Relaxed structures from a DFT study of Er on Ti's site in BaTiO3 (P4mm)

They can include metastable forms and reference structures, such as a clean host or a free molecule. Learned potentials proposed many of the starting structures, and made any amorphous part.

A periodic cell (Ba12ErO36Ti11, charge -1), relaxed in r2SCAN:
60
Lattice="-3.972 -7.944 -4.1134 3.972 -7.944 4.1134 -7.944 3.972 4.1134" pbc="T T T"
Ti -5.996 -5.957 -2.164
O -1.983 -11.943 -1.985
O -3.971 -9.963 -2.018
O -1.981 -8.104 -1.98
O -5.987 -7.948 -2.001
O -4.136 -5.955 -1.989
O -7.975 -5.945 -1.997
Ba -4.008 -7.975 0
Ba -7.944 -3.98 -0.045
Ba -3.989 -3.949 -0.008
O -2.017 -13.897 0.097
O -5.951 -9.923 0.086
O -1.974 -9.949 0.114
O -9.934 -5.986 0.088
O -5.981 -5.943 0.115
O -5.926 -1.986 0.088
O -1.982 -1.962 0.131
O -1.987 -5.958 0.169
Ti -9.937 -5.986 1.949
Ti -5.932 -1.984 1.95
Ti -5.973 -9.932 2.028
Ti -1.998 -9.936 1.961
Ti -5.971 -5.955 1.96
Ti -1.996 -5.959 2.016
Er -9.936 -1.986 2.036
Ti -1.988 -1.979 1.992
O -5.947 -11.929 2.076
O -2.012 -11.896 2.115
O 1.998 -11.753 2.138
O -7.957 -9.928 2.078
O -3.95 -9.917 2.072
O 0 -9.892 2.089
O -5.945 -7.925 2.081
O -1.992 -7.941 2.124
O 1.992 -7.91 2.128
O -7.929 -5.989 2.105
O -3.968 -5.966 2.116
O -0.004 -5.96 2.105
O -5.924 -3.978 2.099
O -1.991 -3.979 2.121
O -7.788 -1.987 2.119
O -3.943 -1.997 2.112
O -5.926 0.011 2.093
O -5.954 -9.931 3.983
Ba -7.955 -7.939 4.069
Ba -3.975 -7.936 4.071
Ba -0.001 -7.943 4.086
Ba -7.929 -3.988 4.103
Ba -3.962 -3.955 4.094
Ba -0.019 -3.961 4.094
Ba -7.932 0.022 4.105
Ba -3.966 -0.012 4.092
O -1.988 -5.968 4.209
O -5.957 -5.922 4.204
O -5.949 -1.982 4.223
Ti -1.999 -5.962 6.077
Ti -5.97 -5.926 6.061
Ti -5.966 -1.981 6.071
O -3.956 -5.923 6.213
Ba -3.987 -3.978 8.183

A periodic cell (Ba12ErO36Ti11, charge +1), relaxed in r2SCAN with forces of up to 0.14 eV/Å left:
60
Lattice="-3.972 -7.944 -4.1134 3.972 -7.944 4.1134 -7.944 3.972 4.1134" pbc="T T T"
Ti -6.172 -5.947 -2.083
O -1.992 -11.913 -2.001
O -3.96 -9.956 -2.001
O -2.098 -7.988 -1.979
O -3.399 -7.236 -2.026
O -7.963 -5.897 -2.015
O -5.97 -7.898 -1.942
Ba -0.026 -7.92 -0.016
Ba -7.955 -3.943 -0.032
Ba -0.017 -3.912 0.002
O -1.974 -9.956 0.136
O -5.952 -9.921 0.099
O -9.958 -5.978 0.08
O -5.915 -5.923 0.059
Ba -3.959 -3.877 0.068
O -5.907 -1.966 0.088
O -1.903 -13.898 0.203
Ba -4.03 -8.028 0.217
O -2.003 -5.911 0.17
O -1.983 -1.926 0.165
Ti -9.977 -6.068 1.93
Ti -5.901 -1.948 1.937
Ti -6.041 -9.961 2.04
Ti -1.996 -9.909 1.984
Ti -5.957 -5.91 1.954
Ti -1.993 -5.897 2.015
Ti -1.962 -1.899 2.022
Er -9.814 -1.817 2.02
O 1.872 -11.694 2.129
O -3.906 -9.992 2.12
O -7.964 -9.908 2.057
O 0.007 -9.83 2.088
O -6.005 -7.868 2.084
O -1.99 -7.943 2.124
O 1.969 -7.879 2.074
O -8.017 -5.855 2.068
O -3.992 -5.939 2.121
O 0.012 -5.934 2.123
O -5.927 -3.954 2.086
O -1.977 -3.979 2.132
O -7.764 -1.975 2.103
O -3.934 -1.966 2.122
O -5.913 0.039 2.087
O -1.813 -11.989 2.155
O -5.973 -9.879 3.977
Ba -7.983 -7.893 4.023
Ba -3.972 -7.911 4.026
Ba -0.001 -7.916 4.079
Ba -3.973 -3.93 4.06
Ba -0.031 -3.939 4.109
Ba -3.969 -0.004 4.111
O -1.992 -5.954 4.2
O -6 -5.894 4.165
O -5.968 -1.946 4.216
Ti -2.099 -5.969 6.05
Ti -6.054 -5.88 6.004
Ti -5.999 -1.99 6.034
O -3.977 -5.969 6.148
O -2.006 -3.981 6.188
Ba -4.033 -4.018 8.035

A periodic cell (Ba26ErO78Ti25, charge -1), relaxed in r2SCAN with forces of up to 0.12 eV/Å left:
130
Lattice="11.9159 3.972 0 0 11.9159 -4.1134 3.972 0 12.3402" pbc="T T T"
O 5.989 13.896 -4.035
Ti 1.982 9.89 -2.188
Ti 5.952 9.931 -2.173
Ti 9.919 9.93 -2.168
Ti 9.93 13.901 -2.175
O 1.987 7.909 -2.013
O 5.966 7.932 -2.02
O 3.994 9.892 -2.03
O 7.95 9.91 -2.019
O 11.911 9.918 -2.019
O 1.986 11.745 -1.999
O 5.992 11.889 -2.025
O 9.923 11.9 -2.019
O 7.976 13.885 -2.005
O 11.902 13.864 -2.027
O 1.985 1.981 -0.144
Ba 3.978 3.978 -0.058
Ba 11.903 7.953 -0.057
Ba 7.938 3.969 -0.049
Ba 3.974 7.946 -0.042
Ba 7.931 7.949 -0.044
Ba 3.998 11.896 -0.016
Ba 7.943 11.916 -0.032
Ba 11.908 11.916 -0.042
O 1.983 5.985 0.083
O 5.954 5.96 0.092
O 9.894 5.96 0.071
O 1.987 9.912 0.118
O 5.957 9.93 0.102
O 9.923 9.932 0.097
O 9.935 13.903 0.108
Ti 5.993 1.983 1.932
Ti 1.981 5.993 1.931
Ti 5.949 5.956 1.941
Ti 9.887 5.955 1.925
Ti 9.924 9.925 1.943
Er 1.983 1.984 2.023
Ti 1.984 9.93 1.953
Ti 5.958 9.922 1.955
Ti 9.923 13.891 1.955
O 4.139 1.979 2.119
O 5.986 3.986 2.087
O 9.898 3.956 2.084
O 1.985 4.14 2.123
O 3.986 5.995 2.092
O 7.91 5.973 2.107
O 11.743 5.964 2.116
O 1.985 7.982 2.123
O 5.961 7.957 2.094
O 9.893 7.969 2.089
O 3.977 9.941 2.099
O 7.937 9.948 2.098
O 11.894 9.968 2.09
O 5.956 11.914 2.101
O 9.92 11.927 2.1
O 11.914 13.912 2.099
Ba 11.889 3.95 4.094
Ba 3.998 3.989 4.1
Ba 7.936 3.966 4.083
Ba 3.971 7.949 4.079
Ba 7.932 7.943 4.076
Ba 11.887 7.965 4.095
Ba 3.982 11.92 4.083
Ba 7.933 11.922 4.076
Ba 11.912 11.922 4.078
O 5.982 1.983 4.247
O 5.949 5.957 4.222
O 9.9 5.957 4.234
O 5.957 9.915 4.21
O 9.928 9.93 4.22
O 13.898 9.951 4.236
O 9.945 13.898 4.209
O 13.904 13.906 4.224
O 1.98 1.986 4.282
Ti 5.957 1.98 6.099
Ti 5.956 5.96 6.07
Ti 9.92 5.95 6.068
Ti 13.898 5.955 6.119
Ti 5.949 9.926 6.06
Ti 9.923 9.927 6.064
Ti 13.898 9.927 6.066
Ti 9.923 13.898 6.057
Ti 13.892 13.899 6.063
O 3.969 1.988 6.223
O 7.955 1.991 6.22
O 5.956 3.978 6.213
O 9.927 3.974 6.216
O 13.9 3.976 6.231
O 3.97 5.955 6.214
O 7.939 5.957 6.22
O 11.906 5.96 6.222
O 5.957 7.936 6.204
O 9.928 7.946 6.214
O 13.898 7.949 6.227
O 3.973 9.926 6.211
O 7.948 9.926 6.21
O 11.913 9.928 6.212
O 5.959 11.886 6.179
O 9.933 11.91 6.212
O 13.902 11.918 6.222
O 11.925 13.898 6.205
Ba 3.982 3.962 8.197
Ba 7.932 3.958 8.191
Ba 11.909 3.967 8.194
Ba 3.966 7.931 8.185
Ba 7.944 7.932 8.184
Ba 11.909 7.942 8.195
Ba 3.962 11.904 8.17
Ba 7.952 11.904 8.17
Ba 11.922 11.909 8.186
O 5.96 1.983 8.305
O 5.955 5.964 8.316
O 9.923 5.954 8.327
O 13.885 5.958 8.319
O 5.958 9.896 8.3
O 9.933 9.924 8.32
O 13.899 9.924 8.329
O 13.902 13.897 8.319
Ti 5.951 1.981 10.233
Ti 5.954 5.951 10.167
Ti 9.928 5.962 10.171
Ti 13.895 5.957 10.175
O 3.945 1.981 10.289
O 7.973 1.979 10.291
O 5.959 3.987 10.294
O 9.931 3.967 10.323
O 13.902 3.971 10.327
O 7.949 5.948 10.321
O 11.909 5.95 10.313
O 13.899 7.937 10.326

A periodic cell (Ba26ErO78Ti25, charge +1), relaxed in r2SCAN with forces of up to 0.10 eV/Å left:
130
Lattice="11.9159 3.972 0 0 11.9159 -4.1134 3.972 0 12.3402" pbc="T T T"
O 1.982 11.579 -2.564
Ti 9.875 9.954 -2.157
Ti 5.899 9.95 -2.125
Ti 9.898 13.917 -2.13
O 1.976 7.938 -2.021
O 5.951 7.916 -1.988
O 7.955 9.904 -2
O 11.917 9.929 -1.992
O 5.993 11.884 -1.991
O 9.919 11.892 -1.993
O 7.973 13.877 -1.979
O 3.988 9.885 -1.895
O 11.904 13.85 -1.89
Ti 1.922 9.727 -1.751
O 1.973 2.009 -0.17
Ba 3.973 3.978 -0.05
Ba 7.922 3.969 -0.044
Ba 3.997 7.899 0.047
Ba 7.924 7.939 -0.031
Ba 11.873 7.947 -0.048
Ba 7.93 11.917 -0.002
O 6.003 1.994 0.112
O 5.944 5.943 0.127
O 1.965 5.985 0.102
O 9.86 5.962 0.106
O 5.963 9.922 0.122
O 9.904 9.917 0.133
O 1.972 9.984 0.09
Ba 4.037 11.912 0.068
Ba 11.833 11.865 0.059
O 9.906 13.899 0.15
Ti 1.971 5.965 1.95
Er 1.968 1.978 2.002
Ti 5.981 1.987 1.967
Ti 5.951 5.934 1.972
Ti 9.874 5.95 1.955
Ti 5.961 9.904 1.966
Ti 9.901 9.896 1.977
Ti 9.886 13.882 1.998
O 4.114 1.917 2.131
O 9.878 3.942 2.116
O 5.959 3.971 2.127
O 1.966 4.082 2.106
O 11.739 5.896 2.13
O 3.953 5.972 2.124
O 7.883 5.952 2.142
O 5.938 7.95 2.112
O 9.882 7.947 2.123
O 1.967 7.985 2.108
Ti 1.965 9.927 2.131
O 3.945 9.937 2.105
O 7.921 9.933 2.125
O 11.881 9.943 2.122
O 5.938 11.914 2.112
O 9.908 11.925 2.127
O 11.923 13.91 2.116
Ba 3.983 3.969 4.123
Ba 7.911 3.961 4.127
Ba 3.953 7.92 4.104
Ba 7.924 7.923 4.108
Ba 11.88 7.946 4.113
Ba 3.954 11.942 4.092
Ba 7.935 11.931 4.086
Ba 11.889 11.898 4.104
Ba 11.81 3.959 4.187
O 5.937 9.91 4.16
O 9.897 9.916 4.237
O 13.884 9.943 4.243
O 9.947 13.905 4.208
O 13.903 13.895 4.178
O 1.962 1.884 4.251
O 5.971 1.991 4.283
O 5.93 5.987 4.277
O 9.877 5.962 4.264
Ti 5.937 9.942 5.949
Ti 9.901 13.925 6.049
Ti 5.941 5.947 6.124
Ti 13.872 5.945 6.118
Ti 9.887 5.961 6.104
Ti 9.923 9.924 6.076
Ti 13.896 9.92 6.074
Ti 13.86 13.898 6.082
O 3.945 1.991 6.23
Ti 5.942 1.975 6.157
O 5.938 4.013 6.237
O 9.912 3.99 6.236
O 3.943 5.978 6.242
O 11.891 5.97 6.229
O 13.882 7.939 6.203
O 9.894 7.963 6.244
O 11.888 9.928 6.225
O 3.992 9.952 6.246
O 5.944 11.913 6.151
O 9.944 11.917 6.205
O 13.9 11.932 6.221
O 11.949 13.897 6.201
O 7.945 1.997 6.253
O 13.881 3.969 6.256
O 7.911 5.988 6.259
O 5.934 8.028 6.311
O 7.888 9.957 6.254
Ba 8.053 11.963 8.129
Ba 3.949 3.964 8.204
Ba 7.918 3.968 8.214
Ba 11.88 3.986 8.214
Ba 3.935 7.948 8.223
Ba 7.924 7.965 8.234
Ba 11.884 7.964 8.202
Ba 11.908 11.91 8.197
O 5.944 1.997 8.273
O 5.931 5.982 8.336
O 9.893 5.979 8.335
O 13.859 5.965 8.307
O 13.891 9.94 8.336
O 13.906 13.893 8.349
O 9.897 9.925 8.362
O 5.954 10.488 8.74
Ti 5.918 1.938 10.245
Ti 5.917 5.871 10.187
Ti 9.901 5.99 10.18
Ti 13.856 5.988 10.154
O 3.931 1.983 10.279
O 7.974 1.987 10.282
O 5.944 3.997 10.283
O 9.928 3.956 10.328
O 13.875 3.96 10.302
O 7.929 5.958 10.345
O 11.892 5.95 10.315
O 13.888 7.923 10.326
Ba 15.755 4.01 12.243

A periodic cell (Ba12ErO36Ti11, charge +1), relaxed in HSE06 with forces of up to 0.27 eV/Å left:
60
Lattice="-3.972 -7.944 -4.1134 3.972 -7.944 4.1134 -7.944 3.972 4.1134" pbc="T T T"
Ti -5.994 -5.957 -2.179
O -4.148 -6.023 -1.985
O -8.015 -5.939 -1.96
O -3.94 -9.999 -1.885
Ti -2.105 -10.136 -1.766
Ba -7.851 -3.925 -0.131
Ba 0.008 -11.944 0.013
Ba -3.99 -3.969 -0.01
Ba -0.024 -3.956 -0.008
O -2.038 -13.886 0.125
O -5.976 -9.921 0.083
O -1.943 -9.88 0.061
Ba -4.118 -7.959 0.072
O -1.955 -6.063 0.13
O -6.011 -5.935 0.135
O -5.896 -1.964 0.077
O -1.951 -1.986 0.188
O -9.898 -5.364 0.551
O -9.901 -4.324 1.56
Ti -5.948 -1.995 1.945
Ti -6.108 -9.953 2.022
Ti -6.062 -5.962 1.95
Ti -2.06 -5.944 1.964
Er -9.932 -2.02 1.997
Ti -2.052 -1.956 2.016
O -1.957 -11.882 2.087
O 2.029 -11.804 2.112
O -7.943 -9.91 2.085
O -3.837 -9.914 2.057
Ti -2.029 -9.892 2.054
O 0.088 -9.911 2.092
O -1.929 -7.978 2.124
O -9.902 -7.944 2.081
O -5.936 -7.918 2.065
O 2.008 -7.903 2.1
O -3.903 -5.995 2.092
O 0.055 -5.953 2.093
O -5.896 -3.961 2.092
O -1.972 -4.033 2.094
O -7.764 -2.027 2.108
O -3.934 -2.001 2.119
O -2.026 -0.019 2.111
O -7.875 -5.995 2.218
O -5.929 0.04 2.16
O -5.933 -9.914 3.93
Ba -4.003 -7.94 4.034
Ba 3.855 -7.929 4.025
Ba 0.015 -7.956 4.08
Ba -7.875 -4.004 4.142
Ba -3.985 -3.963 4.055
Ba -3.971 0 4.088
O -1.988 -6.003 4.16
O -5.901 -5.941 4.246
Ba -0.083 -4.003 4.157
O -5.949 -1.98 4.237
Ti -2.015 -5.96 5.934
Ti -6.047 -2.052 6.041
Ti -5.981 -5.975 6.052
O -1.983 -3.985 6.133
O -3.89 -5.94 6.285

A periodic cell (Ba12ErO36Ti11, charge -1), relaxed in HSE06:
60
Lattice="-3.972 -7.944 -4.1134 3.972 -7.944 4.1134 -7.944 3.972 4.1134" pbc="T T T"
Ti -5.999 -5.962 -2.183
O -1.981 -11.947 -1.979
O -3.97 -9.97 -2.009
O -1.978 -8.128 -1.97
O -5.988 -7.951 -1.997
O -4.159 -5.952 -1.977
O -7.976 -5.943 -1.99
Ba -7.946 -3.981 -0.072
Ba -4.021 -7.983 -0.006
Ba -3.996 -3.943 -0.014
O -2.018 -13.897 0.12
O -1.97 -9.951 0.139
O -5.949 -9.922 0.11
O -9.934 -5.992 0.117
O -5.983 -5.94 0.141
O -5.921 -1.986 0.112
O -1.986 -5.956 0.188
O -1.981 -1.961 0.161
Ti -2.005 -9.941 1.94
Ti -9.945 -5.987 1.933
Ti -5.979 -5.954 1.939
Ti -5.934 -1.984 1.93
Ti -5.983 -9.936 2.015
Ti -2.002 -5.959 1.993
Er -9.939 -1.987 2.026
Ti -1.995 -1.979 1.975
O -5.947 -11.93 2.076
O -2.013 -11.89 2.12
O 2.001 -11.73 2.146
O -7.953 -9.927 2.084
O -3.939 -9.913 2.077
O 0.006 -9.888 2.096
O -5.943 -7.92 2.083
O -1.988 -7.937 2.125
O 1.995 -7.907 2.135
O -7.92 -5.993 2.115
O -3.961 -5.968 2.122
O -0.001 -5.959 2.111
O -5.919 -3.98 2.102
O -1.99 -3.983 2.125
O -7.763 -1.986 2.132
O -3.938 -1.999 2.121
O -5.922 0.014 2.097
O -5.953 -9.929 3.966
Ba -7.961 -7.938 4.045
Ba -3.97 -7.933 4.041
Ba -0.002 -7.942 4.071
Ba -7.926 -3.993 4.095
Ba -3.959 -3.953 4.078
Ba -0.027 -3.959 4.083
Ba -7.931 0.031 4.098
Ba -3.962 -0.014 4.077
O -1.986 -5.969 4.227
O -5.957 -5.92 4.23
O -5.949 -1.98 4.255
Ti -2 -5.965 6.049
Ti -5.977 -5.926 6.043
Ti -5.974 -1.983 6.057
O -3.944 -5.92 6.22
Ba -3.992 -3.981 8.162

A periodic cell (Ba12ErO36Ti11, net moment 1 μB), relaxed in HSE06:
60
Lattice="-3.972 -7.944 -4.1134 3.972 -7.944 4.1134 -7.944 3.972 4.1134" pbc="T T T"
Ti -5.984 -5.974 -2.182
O -1.98 -11.946 -1.983
O -3.972 -9.952 -2.004
O -1.931 -8.118 -1.969
O -5.988 -7.953 -1.986
O -4.148 -5.966 -1.996
Ba -7.952 -3.995 -0.087
Ba -4.001 -7.983 -0.015
Ba 0.002 -7.971 0.006
Ba -3.973 -3.961 -0.043
Ba -0.009 -3.93 0.036
O -2.028 -13.91 0.127
O -1.97 -9.953 0.143
O -5.952 -9.92 0.112
O -9.938 -5.983 0.122
O -5.987 -5.949 0.142
O -5.909 -2.024 0.093
O -1.98 -5.957 0.188
O -1.986 -1.954 0.172
Ti -2.03 -9.944 1.944
Ti -9.933 -5.981 1.933
Ti -5.984 -5.986 1.936
Ti -5.894 -2.112 1.904
Ti -6.005 -9.882 2.018
Ti -2.014 -5.954 1.996
Er -9.914 -1.981 2.021
Ti -1.978 -1.964 1.981
O -5.944 -11.934 2.067
O -2.042 -11.924 2.114
O 1.986 -11.728 2.149
O -7.934 -9.922 2.091
O -3.932 -9.914 2.075
O 0.01 -9.888 2.085
O -5.939 -7.927 2.081
O -1.993 -7.935 2.13
O 2.008 -7.913 2.14
O -7.909 -6.008 2.113
O -3.975 -5.954 2.111
O -0.001 -5.957 2.111
O -5.957 -3.975 2.096
O -2.001 -3.971 2.119
O -3.972 -1.968 2.122
O -7.716 -1.82 2.123
O -5.925 -0.013 2.104
O -4.062 1.909 2.126
O -5.934 -9.937 3.96
Ba -3.969 -7.927 4.031
Ba 0.004 -7.941 4.044
Ba -7.981 -7.939 4.064
Ba -3.967 -3.945 4.078
Ba -0.016 -3.947 4.066
Ba -3.965 -0.024 4.113
O -1.998 -5.95 4.216
O -5.953 -5.921 4.223
O -5.947 -1.999 4.267
Ti -5.999 -5.932 6.036
Ti -2.022 -5.832 6.036
Ti -5.99 -1.987 6.059
O -3.923 -5.955 6.223
Ba -4.002 -3.971 8.177

A periodic cell (Ba12ErO36Ti11, charge +1), relaxed in DD-RSH-CAM with forces of up to 0.21 eV/Å left:
60
Lattice="-3.972 -7.944 -4.1134 3.972 -7.944 4.1134 -7.944 3.972 4.1134" pbc="T T T"
Ti -5.995 -5.964 -2.172
O -1.965 -11.918 -2.025
O -4.159 -6.014 -1.988
O -8.024 -5.94 -1.97
O -3.936 -10.007 -1.873
Ti -2.106 -10.14 -1.759
Ba -7.857 -3.933 -0.139
Ba -3.989 -3.964 -0.013
Ba -0.026 -3.953 -0.01
O -2.04 -13.892 0.137
O -5.982 -9.916 0.084
O -1.943 -9.896 0.067
Ba -4.116 -7.96 0.074
O -1.952 -6.049 0.141
O -5.895 -1.97 0.075
O -6.016 -5.94 0.15
O -1.944 -1.983 0.21
O -9.901 -5.344 0.591
O -9.902 -4.324 1.608
Ti -5.943 -1.998 1.931
Ti -6.11 -9.957 2.019
Ti -2.024 -9.898 2.045
Ti -6.064 -5.967 1.957
Ti -2.056 -5.949 1.967
Er -9.93 -2.002 1.998
Ti -2.052 -1.964 2.025
O -1.96 -11.884 2.083
O 2.031 -11.783 2.107
O -7.943 -9.916 2.085
O -3.829 -9.918 2.055
O 0.092 -9.906 2.084
O -1.93 -7.98 2.112
O -5.935 -7.923 2.06
O 2.007 -7.903 2.1
O -3.903 -5.992 2.086
O 0.059 -5.958 2.093
O -5.898 -3.958 2.085
O -1.975 -4.033 2.096
O -7.752 -2.018 2.099
O -3.934 -1.999 2.117
O -5.929 0.045 2.145
O -2.028 -0.019 2.117
O -7.869 -5.999 2.224
O -5.938 -9.925 3.917
Ba -3.998 -7.942 4.017
Ba 3.861 -7.935 4.03
Ba -3.983 -3.957 4.048
Ba -7.927 -7.967 4.114
Ba 0.01 -7.968 4.075
O -1.988 -6.003 4.149
Ba -7.878 -4.004 4.133
Ba -3.976 -0.002 4.088
O -5.896 -5.932 4.249
Ba -0.094 -4.001 4.161
O -5.951 -1.98 4.248
Ti -2.015 -5.968 5.916
Ti -5.98 -5.965 6.045
Ti -6.042 -2.048 6.041
O -1.989 -3.988 6.125
O -3.884 -5.936 6.274

A periodic cell (Ba12ErO36Ti11, charge -1), relaxed in DD-RSH-CAM with forces of up to 0.13 eV/Å left:
60
Lattice="-3.972 -7.944 -4.1134 3.972 -7.944 4.1134 -7.944 3.972 4.1134" pbc="T T T"
Ti -6 -5.963 -2.185
O -1.981 -11.948 -1.981
O -3.97 -9.971 -2.009
O -1.979 -8.136 -1.974
O -5.99 -7.953 -1.997
O -4.168 -5.952 -1.98
O -7.977 -5.943 -1.992
Ba -7.945 -3.983 -0.077
Ba -4.024 -7.985 -0.006
Ba -3.997 -3.943 -0.016
O -2.021 -13.899 0.128
O -1.97 -9.951 0.149
O -5.949 -9.922 0.12
O -9.935 -5.995 0.125
O -5.917 -1.987 0.119
O -1.985 -5.955 0.196
O -5.983 -5.941 0.151
O -1.981 -1.962 0.172
Ti -2.005 -9.94 1.939
Ti -9.946 -5.988 1.932
Ti -5.979 -5.954 1.939
Ti -5.932 -1.984 1.927
Ti -5.984 -9.937 2.017
Ti -2.001 -5.958 1.991
Er -9.939 -1.988 2.024
Ti -1.996 -1.979 1.973
O -5.947 -11.932 2.075
O -2.015 -11.888 2.119
O 2 -11.721 2.141
O -7.953 -9.927 2.085
O -3.935 -9.912 2.078
O 0.007 -9.886 2.094
O -5.943 -7.918 2.083
O -1.988 -7.935 2.124
O 1.994 -7.907 2.132
O -7.918 -5.993 2.115
O -3.959 -5.967 2.121
O 0 -5.958 2.111
O -5.917 -3.98 2.099
O -1.99 -3.983 2.125
O -7.754 -1.985 2.13
O -3.936 -1.999 2.121
O -5.921 0.015 2.093
O -5.954 -9.93 3.956
Ba -7.964 -7.937 4.041
Ba -3.969 -7.932 4.036
Ba -0.002 -7.942 4.068
Ba -7.926 -3.993 4.093
Ba -3.958 -3.951 4.077
Ba -0.027 -3.957 4.082
Ba -7.929 0.033 4.095
Ba -3.961 -0.014 4.076
O -1.985 -5.969 4.232
O -5.958 -5.917 4.236
O -5.948 -1.98 4.267
Ti -2 -5.965 6.044
Ti -5.979 -5.925 6.038
Ti -5.975 -1.982 6.058
O -3.942 -5.919 6.217
Ba -3.993 -3.984 8.157

A periodic cell (Ba12ErO36Ti11, net moment 1 μB), relaxed in DD-RSH-CAM with forces of up to 0.13 eV/Å left:
60
Lattice="-3.972 -7.944 -4.1134 3.972 -7.944 4.1134 -7.944 3.972 4.1134" pbc="T T T"
Ti -5.989 -5.972 -2.184
O -1.983 -11.946 -1.987
O -3.975 -9.955 -2.007
O -1.939 -8.129 -1.973
O -5.993 -7.954 -1.989
O -4.159 -5.966 -1.999
Ba -7.949 -3.996 -0.091
Ba -4.001 -7.985 -0.019
Ba -0.001 -7.973 0.003
Ba -3.976 -3.961 -0.049
Ba -0.011 -3.929 0.039
O -2.032 -13.912 0.133
O -5.954 -9.916 0.119
O -9.937 -5.985 0.128
O -5.907 -2.028 0.099
O -1.97 -9.951 0.154
O -5.987 -5.954 0.151
O -1.98 -5.955 0.198
O -1.987 -1.954 0.183
Ti -2.028 -9.945 1.944
Ti -9.935 -5.981 1.93
Ti -5.984 -5.988 1.934
Ti -5.901 -2.133 1.901
Ti -6.004 -9.879 2.019
Ti -2.014 -5.954 1.996
Er -9.913 -1.984 2.019
Ti -1.984 -1.964 1.98
O -5.946 -11.927 2.064
O -2.039 -11.92 2.113
O 1.991 -11.72 2.147
O -7.935 -9.918 2.091
O -3.928 -9.909 2.076
O 0.015 -9.886 2.084
O -5.941 -7.925 2.08
O -1.99 -7.934 2.132
O 2.007 -7.914 2.139
O -7.909 -6.011 2.112
O -3.972 -5.959 2.111
O 0.001 -5.957 2.111
O -5.949 -3.984 2.094
O -2.001 -3.97 2.119
O -3.977 -1.967 2.123
O -7.708 -1.839 2.12
O -5.919 -0.013 2.101
O -4.062 1.921 2.125
O -5.936 -9.933 3.95
Ba -3.968 -7.925 4.025
Ba 0.007 -7.941 4.038
Ba -7.988 -7.937 4.063
Ba -3.966 -3.944 4.076
Ba -0.012 -3.943 4.064
Ba -3.964 -0.022 4.115
O -5.952 -5.92 4.229
O -1.995 -5.945 4.224
O -5.947 -2.001 4.278
Ti -5.996 -5.93 6.031
Ti -2.015 -5.812 6.033
Ti -5.99 -1.988 6.058
O -3.913 -5.956 6.221
Ba -4.006 -3.973 8.176

A periodic cell (Ba12ErO36Ti11, charge +1), relaxed in r2SCAN with forces of up to 0.11 eV/Å left:
60
Lattice="-3.972 -7.944 -4.1134 3.972 -7.944 4.1134 -7.944 3.972 4.1134" pbc="T T T"
Ti -5.997 -5.949 -2.157
O -4.128 -6.026 -1.995
O -8.009 -5.944 -1.962
O -3.942 -9.992 -1.905
Ti -2.068 -10.131 -1.77
Ba -7.83 -3.929 -0.096
Ba 0.014 -11.949 0.02
O -5.98 -9.92 0.041
Ba -7.945 -7.931 0
Ba -3.984 -3.971 -0.003
Ba -0.019 -3.95 0.003
O -2.041 -13.88 0.097
O -1.954 -9.884 0.07
Ba -4.083 -7.956 0.057
O -1.961 -6.057 0.118
O -5.995 -5.94 0.122
O -5.904 -1.956 0.057
O -1.964 -1.99 0.14
O -9.905 -5.395 0.507
O -9.912 -4.312 1.551
Ti -6.053 -9.953 2.027
Ti -6.031 -5.971 1.978
Ti -2.042 -5.949 1.978
Er -9.931 -2.019 2.004
Ti -5.935 -1.997 1.994
Ti -2.026 -1.961 2.033
O -1.963 -11.899 2.077
O 2.018 -11.821 2.103
O -7.948 -9.918 2.071
O -3.887 -9.922 2.054
Ti -2.016 -9.892 2.095
O 0.054 -9.918 2.09
O -9.908 -7.958 2.073
O -1.943 -7.972 2.118
O -5.935 -7.924 2.063
O 1.99 -7.912 2.083
O -3.927 -5.985 2.095
O 0.039 -5.953 2.087
O -5.903 -3.957 2.099
O -1.976 -4.02 2.088
O -7.784 -2.025 2.099
O -3.94 -1.993 2.107
O -2.022 -0.016 2.106
O -7.897 -5.994 2.208
O -5.938 0.049 2.172
O -5.94 -9.919 3.944
Ba 3.845 -7.917 4.039
Ba 0.018 -7.958 4.104
Ba -3.994 -7.941 4.069
O -1.984 -5.999 4.15
Ba -7.884 -4.001 4.141
Ba -3.98 -3.966 4.074
O -5.912 -5.947 4.229
Ba -0.066 -3.996 4.154
O -5.946 -1.982 4.198
Ti -2.01 -5.955 5.951
Ti -5.981 -5.97 6.081
O -1.983 -3.984 6.143
Ti -6.026 -2.042 6.055
O -3.908 -5.936 6.268
